CuAu-I-type NiMn
functional: DFT-PBEsol
remark: doubtful: it relaxed to a cell whose proportions differ from the given one's by over 8%
density of states within about 0.4 eV of the Fermi level: 1.062 states/eV per atom
largest spin moment on one atom: 2.689 μB

BiYCs2S4 (P2/m, No. 10)
functional: DFT-PBEsol
static dielectric constant: 19.9

PdNiPt8La2 (P63/mmc, No. 194)
functional: r²SCAN+rVV10
density of states within about 0.4 eV of the Fermi level: 0.685 states/eV per atom
energy relative to the P-6m2 order: -0.175 meV/atom

V4AlSn (I422)
functional: MACE-MPA-0 (machine-learned potential)
volume: 16.3 Å³ per atom

AgCuAu3Sn3 (P3m1)
functional: PET-OMat-S (machine-learned potential)
shear modulus (Hill average): 15.30 GPa
Young's modulus (Hill average): 42.95 GPa
elastic constant C11: 83.20 GPa
elastic constant C12: 70.84 GPa
elastic constant C13: 57.85 GPa
elastic constant C33: 137.2 GPa

Pd3Bi2Se2 (C2/m)
functional: DFT-r2SCAN
density of states within about 0.4 eV of the Fermi level: 0.306 states/eV per atom

C12H8N2Se4 (P-1, No. 2)
functional: r²SCAN+D3(BJ)
formation energy: 0.13 eV per atom

Zn4FeZr5 (P4/mmm, No. 123)
functional: DFT (LDA)
magnetic moment: 0.04 μB per atom

PtCo2Fe3Mn2 (C2/m, No. 12), +3.6% uniaxial deformation along [001], cell otherwise fixed
functional: DFT-PBEsol
magnetic moment: 2.24 μB per atom

NbTaSrBa3O9 (P3m1, No. 156), (0001) plane strained biaxially by +2%
functional: DFT-PBEsol
energy relative to the unstrained cell: 6.462 meV/atom
mean in-plane stress, positive in tension: 3.381 GPa

InCu7 (Fm-3m, No. 225)
functional: GFN1-xTB (tight binding)
volume: 14.9 Å³ per atom

MoNb2S4Se2 (P-6m2, No. 187)
functional: DFT (LDA)
remark: doubtful: it includes the strain energy of another functional's geometry
formation energy: -1.17 eV per atom

Al4NiGdGe2 (R-3m, No. 166)
functional: DFT-PBEsol
lattice constant a: 4.066 Å
lattice constant c: 30.73 Å
density: 5.311 g/cm³
mean distance to the nearest neighbour: 2.509 Å
experiment: a = 4.095, c = 30.973 Å (polycrystal, Guinier powder X-ray diffraction)

HgZnS2 (P63mc), on the lattice of HgZnSe2
functional: Stillinger-Weber (force field)
remark: without LO-TO splitting
highest zone-center phonon: 386 cm⁻¹

PdSiTe (Pca21, No. 29), (100) plane strained biaxially by +1%
functional: DFT-PBEsol
theoretical band gap: 0.00 eV

Zr4C2PSe (P-6m2)
functional: vdW-DF-cx
remark: doubtful: it includes the strain energy of another functional's geometry
formation energy: -1.27 eV per atom